Calculated properties

Within DFT (PBEsol), Ag5 Se1 Te2 [C2/c, #15] ((001) plane strained biaxially by -2.4%) is found to have a volume of 23.9 Å³ per atom.
Within hybrid DFT (HSE06), Au5 Bi1 Cu4 [P3m1, #156] is found to have a volume of 17.6 Å³ per atom.
zircon-type LuVO4 [I41/amd, #141] ((001) plane strained biaxially by +1.5%) was studied in DFT (PBEsol), where its volume equals 13.0 Å³ per atom. Experimentally, unstrained LuVO4 (I41/amd) has a volume of 12.80 Å³/atom (298 K, diffraction).
Within hybrid DFT (HSE06), Al1 Au1 Sc1 [P-62c, #190] is found to have a volume of 18.5 Å³ per atom.